DFT results

At the r2SCAN, harmonic level, Zr<sub>5</sub>NiSb<sub>3</sub> in P6<sub>3</sub>/mcm shows a lowest zone-centre optical mode frequency calculated with r2SCAN (negative if imaginary) of 79 1/cm, a frequency of the top phonon branch at Γ at the r2SCAN level, ignoring LO-TO splitting of 269 1/cm, a lowest cell-doubling phonon frequency (r2SCAN, negative if imaginary) of 55 1/cm, a r2SCAN imaginary soft-mode frequency (most negative value, 0 if none) of 0 1/cm, a max. phonon freq. (r2SCAN) of 269 1/cm and an avg. phonon freq. (DFT, r2SCAN) of 149 1/cm.
According to r2SCAN+rVV10, harmonic, AgHg2GaTe4 in I-42m has a lowest zone-centre optical mode frequency calculated with r2SCAN (negative if imaginary) of 19 1/cm, a frequency of the top phonon branch at Γ at the r2SCAN level, ignoring LO-TO splitting of 198 1/cm, a lowest cell-doubling phonon frequency (r2SCAN, negative if imaginary) of 12 1/cm, a r2SCAN imaginary soft-mode frequency (most negative value, 0 if none) of 0 1/cm, a max. phonon freq. (r2SCAN) of 205 1/cm and an avg. phonon freq. (DFT, r2SCAN) of 100 1/cm.
According to r2SCAN, harmonic, Sm2Zr2O7 in Fd-3m has a lowest zone-centre optical mode frequency calculated with r2SCAN (negative if imaginary) of 42 1/cm, a frequency of the top phonon branch at Γ at the r2SCAN level, ignoring LO-TO splitting of 763 1/cm, a lowest cell-doubling phonon frequency (r2SCAN, negative if imaginary) of 43 1/cm, a r2SCAN imaginary soft-mode frequency (most negative value, 0 if none) of 0 1/cm, a max. phonon freq. (r2SCAN) of 774 1/cm and an avg. phonon freq. (DFT, r2SCAN) of 320 1/cm.
At the r2SCAN, harmonic level, Ti<sub>2</sub>VC<sub>3</sub> in P-3m1 shows a lowest zone-centre optical mode frequency calculated with r2SCAN (negative if imaginary) of 180 1/cm, a frequency of the top phonon branch at Γ at the r2SCAN level, ignoring LO-TO splitting of 706 1/cm, a lowest cell-doubling phonon frequency (r2SCAN, negative if imaginary) of 123 1/cm, a r2SCAN imaginary soft-mode frequency (most negative value, 0 if none) of 0 1/cm, a max. phonon freq. (r2SCAN) of 753 1/cm and an avg. phonon freq. (DFT, r2SCAN) of 444 1/cm.
According to r2SCAN, harmonic, ScMoSi in Pnma has a lowest zone-centre optical mode frequency calculated with r2SCAN (negative if imaginary) of 139 1/cm, a frequency of the top phonon branch at Γ at the r2SCAN level, ignoring LO-TO splitting of 393 1/cm, a lowest cell-doubling phonon frequency (r2SCAN, negative if imaginary) of 78 1/cm, a r2SCAN imaginary soft-mode frequency (most negative value, 0 if none) of 0 1/cm, a max. phonon freq. (r2SCAN) of 395 1/cm and an avg. phonon freq. (DFT, r2SCAN) of 247 1/cm.
At the r2SCAN, harmonic level, Tl<sub>2</sub>Ti<sub>2</sub>O<sub>5</sub> in C2/m shows a lowest zone-centre optical mode frequency calculated with r2SCAN (negative if imaginary) of 34 1/cm, a frequency of the top phonon branch at Γ at the r2SCAN level, ignoring LO-TO splitting of 808 1/cm, a lowest cell-doubling phonon frequency (r2SCAN, negative if imaginary) of 20 1/cm, a r2SCAN imaginary soft-mode frequency (most negative value, 0 if none) of 0 1/cm, a max. phonon freq. (r2SCAN) of 875 1/cm and an avg. phonon freq. (DFT, r2SCAN) of 299 1/cm.
At the r2SCAN, harmonic level, AlGe in P-1 shows a lowest zone-centre optical mode frequency calculated with r2SCAN (negative if imaginary) of 65 1/cm, a frequency of the top phonon branch at Γ at the r2SCAN level, ignoring LO-TO splitting of 382 1/cm, a lowest cell-doubling phonon frequency (r2SCAN, negative if imaginary) of 40 1/cm, a r2SCAN imaginary soft-mode frequency (most negative value, 0 if none) of 0 1/cm, a max. phonon freq. (r2SCAN) of 382 1/cm and an avg. phonon freq. (DFT, r2SCAN) of 203 1/cm.
At the r2SCAN, harmonic level, orthorhombic LiInS<sub>2</sub> shows a lowest zone-centre optical mode frequency calculated with r2SCAN (negative if imaginary) of 56 1/cm, a frequency of the top phonon branch at Γ at the r2SCAN level, ignoring LO-TO splitting of 380 1/cm, a lowest cell-doubling phonon frequency (r2SCAN, negative if imaginary) of 43 1/cm, a r2SCAN imaginary soft-mode frequency (most negative value, 0 if none) of 0 1/cm, a max. phonon freq. (r2SCAN) of 410 1/cm and an avg. phonon freq. (DFT, r2SCAN) of 231 1/cm. In experiments on it, the highest zone-centre phonon is 400.4 cm⁻¹ (single crystal, polarized infrared reflectivity fit).